DFT results

hybrid DFT (HSE06) run on WV3N4 in P3m1 finished: atomic volume = 10.7 Å^3/atom
DFT (PBEsol) run on CoFe₈ in I4/mmm finished: atomic volume = 9.9 Å^3/atom
PET-OMAD-S (machine-learned potential) run on InGaAlAs₃ in Cm finished: atomic volume = 24.5 Å^3/atom
AM05 run on BaZnPH in P3m1 finished: atomic volume = 19.0 Å^3/atom
OFR2 run on SrCu₂Si in P6₃/mmc finished: atomic volume = 19.2 Å^3/atom
r2SCAN+D3(BJ) run on SiSe₂ (silicon diselenide) in Ibam, at a pressure of 4 GPa finished: atomic volume = 23.5 Å^3/atom [expt.: SiSe2 (Ibam) at ambient pressure: volume 28.28 Å³/atom (diffraction)]
DFT (r2SCAN) run on Tl₂ZrCl₄Br₂ in C2/m finished: atomic volume = 30.4 Å^3/atom
DFT (LDA) run on CuPt-ordered InAlP2 in R3m finished: atomic volume = 22.5 Å^3/atom
DFT (r2SCAN) run on Li₃IrO₄ in Cmmm (remark: not the ground state) finished: atomic volume = 9.0 Å^3/atom
DFT (PBEsol) run on ZnInAlSeS₃ in P1 finished: atomic volume = 22.9 Å^3/atom
DFT (PBEsol) run on Cd₂Hg₂Se₃S in C2 finished: atomic volume = 27.6 Å^3/atom
optB86b-vdW run on Ru₇Al in Fm3̄m finished: atomic volume = 13.6 Å^3/atom